Simulation summary

rev-vdW-DF2+U gives copper indium scandium oxide (Cu2InScO4) (P-3m1) (on the lattice of Cu2InAlO4) a calculated band gap of 1.19 eV.

DFT-LDA gives zinc tin oxide (ZnSn3O4) (P4mm) (at 1.5 GPa) a calculated band gap of 0.80 eV.

HSE03 gives scandium aluminum nitride (ScAlN2) (P4/mmm) (+0.8% biaxial strain in the (110) plane) a calculated direct band gap of 1.610 eV.

PET-OMat-S (machine-learned potential) gives W2Co2CuAl3 intermetallic (Pmmm) (remark: doubtful: it relaxed to a cell whose proportions differ from the given one's by over 8%) a shear modulus (VRH average) of 53.84 GPa, a Hill-averaged Young's modulus of 146.6 GPa, a Poisson's ratio (Voigt–Reuss–Hill average) of 0.361, a polycrystalline longitudinal sound velocity of 5.055 km/s, a polycrystalline transverse sound velocity of 2.357 km/s and a Debye temperature from elastic wave velocities of 331.9 K.

GGA-PBEsol predicts that palladium cobalt silicide (PdCo2Si6) (P-3m1) has an E_f of -0.49 eV per atom.

MACE-MPA-0 (machine-learned potential) predicts that Ni6SnGeSi (P-6) has a shear modulus (VRH average) of 35.66 GPa, a Hill-averaged Young's modulus of 98.81 GPa, an elastic tensor component C11 of 201.3 GPa, an elastic tensor component C12 of 138.4 GPa, an elastic tensor component C13 of 129.0 GPa and an elastic tensor component C33 of 142.7 GPa.

GGA-PBE gives Pt3PdGeSi3 (Pm) (+1.6% biaxial strain in the (001) plane, other dimensions held) a nearest-neighbor distance averaged over all atoms of 2.464 Å, a minimum distance from Si to its nearest neighbors of 2.431 Å and a longest Si bond length in the first coordination shell of 3.012 Å.

SevenNet-0 (machine-learned potential) predicts that CdZn2SSe2 (P3m1) (at 0.5 GPa) has a mean atomic volume of 24.2 Å³/atom.

GGA-PBE predicts that Hf4CN2 (I-4m2) (-1.5% uniaxial strain along [110]) has a unit-cell parameter a of 4.549 Å, a lattice parameter c of 9.232 Å, a crystal density of 13.11 g/cm³, a nearest-neighbor distance averaged over all atoms of 2.244 Å, a minimum distance from C to its nearest neighbors of 2.277 Å and a longest C bond length in the first coordination shell of 2.302 Å.

GGA-PBEsol predicts that titanium hafnium niobium carbide (TiHf2NbC4) (C2/m) (+1.6% biaxial strain in the (100) plane) has a mean atomic volume of 11.6 Å³/atom.

SCAN gives CsCl-type AlCo a mean atomic volume of 11.1 Å³/atom.

WC predicts that zinc blende ZnSe (F-43m) (-1% biaxial strain in the (111) plane) has a mean atomic volume of 22.0 Å³/atom. Experimentally, unstrained ZnSe (F-43m) has a volume of 22.76 Å³/atom (diffraction).

GGA-PBE predicts that CoAg intermetallic (Pm-3m) has a crystal density of 9.566 g/cm³, a nearest-neighbor distance averaged over all atoms of 2.659 Å, a unit-cell parameter a of 3.071 Å and a d_min(Ag–any atom) of 2.659 Å.

r²SCAN predicts that HfSiO4 (Cmmm) (at 3 GPa) has a calculated direct band gap of 2.494 eV.

PET-OMat-S (machine-learned potential) gives scandium indium gallium nitride (ScInGaN3) (Imm2) a frequency of the lowest Γ-point optical mode (negative values denote imaginary frequencies) of 114.5 1/cm.

PET-MAD-S 1.6 (machine-learned potential) gives ReMoS2Se2 (P3m1) (remark: doubtful: it includes the strain energy of another functional's geometry) an E_f of -0.53 eV per atom.

r²SCAN predicts that cubic BaTiO3 (Pm-3m) has a frequency of the lowest Γ-point optical mode (negative values denote imaginary frequencies) of -210.7 1/cm.

DFT-LDA predicts that Al6SbAs5 (P3m1) has a crystal density of 3.879 g/cm³, a nearest-neighbor distance averaged over all atoms of 2.458 Å, a unit-cell parameter a of 4.048 Å, a lattice parameter c of 19.85 Å and an avg. NN distance at the Sb site (4 neighbors) of 2.582 Å.

GLLB-SC gives Hf2SiN4 (R3m) (remark: doubtful) a directionally averaged hole effective mass (harmonic mean) of 0.822 m₀.

rev-vdW-DF2 gives Cr2PCl (R3m) (on the lattice of Mg2PCl) a calculated band gap of 0.00 eV.

GGA-PBEsol predicts that manganese silver gallium silicide (Mn2Ag4GaSi) (R-3m) has a magnetic moment of 1.01 μB/atom.

GGA-PBE predicts that Cs2ClBr (R-3m) has a shear modulus (VRH average) of 5.86 GPa, a Hill-averaged Young's modulus of 14.91 GPa, an elastic tensor component C11 of 18.24 GPa, an elastic tensor component C12 of 6.16 GPa and an elastic tensor component C13 of 8.38 GPa.

GGA-PBE gives hafnium zirconium titanium nitride (HfZrTiN3) (P3m1) (-0.5% uniaxial strain along [0001]) a unit-cell parameter a of 3.173 Å, a lattice parameter c of 7.673 Å, a crystal density of 8.924 g/cm³, a nearest-neighbor distance averaged over all atoms of 2.211 Å, a minimum distance from N to its nearest neighbors of 2.161 Å and a longest N bond length in the first coordination shell of 2.308 Å.

GGA-PBE predicts that Ti2W2Co5Ni (P4/mmm) has a magnetic moment of 0.55 μB/atom.

SevenNet-l3i5 (machine-learned potential) predicts that barium hafnium oxide (BaHf3O6) (R32) (remark: doubtful: it relaxed to a cell whose proportions differ from the given one's by over 8%) has a frequency of the lowest Γ-point optical mode (negative values denote imaginary frequencies) of -170.9 1/cm.

MACE-MPA-0+D3(BJ) (machine-learned potential) predicts that zirconium platinum sulfide (ZrPtS4) (P2/m) has a frequency of the lowest Γ-point optical mode (negative values denote imaginary frequencies) of -58.85 1/cm.

PBE+D3(BJ) predicts that ScGaS3 (P3m1) has a mean atomic volume of 20.9 Å³/atom.

GGA-PBE predicts that Si2GeO6 (C222) (-0.8% biaxial strain in the (001) plane) has a mean atomic volume of 14.8 Å³/atom.

PET-MAD-S 1.6 (machine-learned potential) predicts that 4H-SiC (P63mc) (at 10 GPa) has a frequency of the lowest Γ-point optical mode (negative values denote imaginary frequencies) of 191.7 1/cm.

MACE-MPA-0 (machine-learned potential) gives Sn2GeTe3 (P-3m1) (+1% biaxial strain in the (0001) plane) an E_strained − E_unstrained of 1.001 meV/atom and an average in-plane stress (σxx + σyy)/2 (tensile > 0) of 0.518 GPa.

PBE+U gives thallium vanadium oxide (Tl6VO5) (I4mm) a mean atomic volume of 27.4 Å³/atom.

GGA-PBE predicts that AlB2-type MgB2 (P6/mmm) (+4.5% uniaxial strain along [1-100], other dimensions held) has a frequency of the lowest Γ-point optical mode (negative values denote imaginary frequencies) of 305.7 1/cm.